DFT results

[PBEsol+D3] TlAlPAs (R3m): Debye temperature (elastic) = 265.7 K
[PBE] Cu2ScGaO4 (P-31m): effective mass of electrons = 0.61 m0
[PBEsol] Ti6CN5 (C2/m), +1% biaxial strain in the (100) plane: cell volume per atom = 9.5 Å³ per atom
[PET-OMat-S (machine-learned potential)] MnFePdNi5 (Pmm2): formation energy per atom = -0.10 eV/atom
[MACE-MPA-0 (machine-learned potential)] Cd7S5Se2 (R3m): C44 = 11.82 GPa, Poisson's ratio νH in the Hill approximation = 0.367, vL (polycrystal) = 3.701 km s⁻¹, vt (polycrystal) = 1.695 km s⁻¹, Debye temperature (elastic) = 188.7 K
[LDA] L12 titanium trialuminide (remark: doubtful): average electron speed at the Fermi level = 5.086 10⁵ m/s
[PBEsol] Li3Ag5O4 (C2/m): cell volume per atom = 14.3 Å³ per atom
[SevenNet-l3i5 (machine-learned potential)] Nb4Ag (I4/mmm) (remark: doubtful: it relaxed to a cell whose proportions differ from the given one's by over 8%): bulk modulus = 169 GPa
[PBEsol] gallium(II) telluride, nanosheet: calculated minimum direct band gap = 1.992 eV
[GW (G0W0@PBE)] MgTiO3 (P4mm): calculated band-gap energy = 4.56 eV [experimental value: MgTiO3 (geikielite, R-3): band gap = 3.7 eV]
[PBE+D3(BJ)] VSnSe4 (P-3m1), -3.6% biaxial strain in the (0001) plane, other dimensions held: spin polarization ratio near the Fermi energy = 46.27 %, maximum local spin moment = 1.135 Bohr magnetons, elastic strain energy = 27.58 meV per atom, mean in-plane stress (negative in compression) = -5.817 GPa
[MACE-MPA-0 (machine-learned potential)] Sc3Ga2AlN6 (P3m1), -1.5% biaxial strain in the (0001) plane: elastic strain energy = 4.120 meV per atom, mean in-plane stress (negative in compression) = -3.517 GPa
[r²SCAN] Ti2SiGe (C2/m), +1% biaxial strain in the (001) plane (remark: doubtful): average electron speed at the Fermi level = 3.810 10⁵ m/s
[r²SCAN+rVV10] silicon dioxide (P6422), -2.4% biaxial strain in the (0001) plane, other dimensions held: elastic strain energy = 15.81 meV per atom, mean in-plane stress (negative in compression) = -7.471 GPa
[revTPSS] LiAgSe (P4/nmm), -1% biaxial strain in the (001) plane: cell volume per atom = 17.3 Å³ per atom
[revPBE] Ti3HfCP3 (R3m), -3% uniaxial strain along [0001]: average DOS within approximately ±0.2 eV of the Fermi level = 0.513 states/eV per atom, elastic strain energy = 7.231 meV per atom, σ_uniaxial (tensile > 0) = -5.036 GPa
[rev-vdW-DF2] Ge2InGaTe5 (P3m1): formation energy per atom = -0.15 eV/atom
[PBE+rVV10L] scandium niobate (Cmmm), +0.75% uniaxial strain along [100]: calculated band-gap energy = 2.02 eV [experimental value: unstrained ScNbO4 (monoclinic wolframite-type, P2/c): band gap = 4.8 eV (powder, UV-vis diffuse reflectance)]
[r²SCAN+D3(BJ)] sulphur (P3121) (remark: without LO-TO splitting): highest Γ-point phonon frequency = 487 cm-1 [experimental value: S (orthorhombic S8, Fddd): highest zone-centre phonon = 470 cm⁻¹ (powder, Raman)]
[PBE] rhombohedral potassium hexafluoroarsenate (R-3), +3% uniaxial strain along [11-20], other dimensions held: mean nearest-neighbor separation = 1.922 Å, minimum first-shell coordination distance d_min of F = 1.776 Å, first-shell F bond distance (max.) = 1.778 Å
[r²SCAN+D3(BJ)-ATM] wurtzite gallium(III) phosphide (remark: doubtful): effective mass of electrons = 0.19 m0 [experimental value: GaP (F-43m): electron mass = 0.25 m_e (n-type, cyclotron mass, B along [100], pulsed-field cyclotron resonance)]
[PET-OMat-S+D3(BJ) (machine-learned potential)] tetragonal BiOCl (P4/nmm), at 4 GPa: cell volume per atom = 17.5 Å³ per atom [experimental value: BiOCl (P4/nmm) at ambient pressure: volume = 18.59 Å³/atom (diffraction)]
[LDA] scandium aluminate (P63/mmc): calculated minimum direct band gap = 4.626 eV
[PBEsol] MgI2, sheet: electron affinity = 2.76 eV
[PBE+U] Zn2SeTe (P3m1): lowest Γ-point phonon frequency excluding acoustic modes (imaginary reported as negative) = 44.79 cm-1
[SCAN] rhombohedral AlLaO3: calculated minimum direct band gap = 4.611 eV [experimental value: band gap = 5.6 eV (perovskite)]
[PET-MAD-S 1.6 (machine-learned potential)] Ta4NbP5 (P-6m2): cell volume per atom = 15.8 Å³ per atom
[PBE] HfMo2N3 (P-3m1): average DOS within approximately ±0.4 eV of the Fermi level = 0.380 states/eV per atom, ΔE relative to the P-6m2 configuration = -14.85 meV per atom
[PBE] Ta3NbP4 (Pmmm): D_calc = 9.699 g/cc, mean nearest-neighbor separation = 2.512 Å, length of lattice vector a = 3.577 Å, lattice constant b = 5.075 Å, c-axis length = 7.164 Å, mean distance between the phosphorus site and the 6 closest atoms = 2.534 Å
[rev-vdW-DF2] CdSn3S4 (P4mm): cell volume per atom = 24.8 Å³ per atom
[PBE0@PBE] KF (Fm-3m), +1.6% biaxial strain in the (001) plane: calculated band-gap energy = 9.01 eV [experimental value: unstrained KF (rocksalt, Fm-3m): band gap = 10.7 eV]
[PBE] Ga2PAs (P3m1): directionally averaged hole effective mass (harmonic mean) = 0.136 m0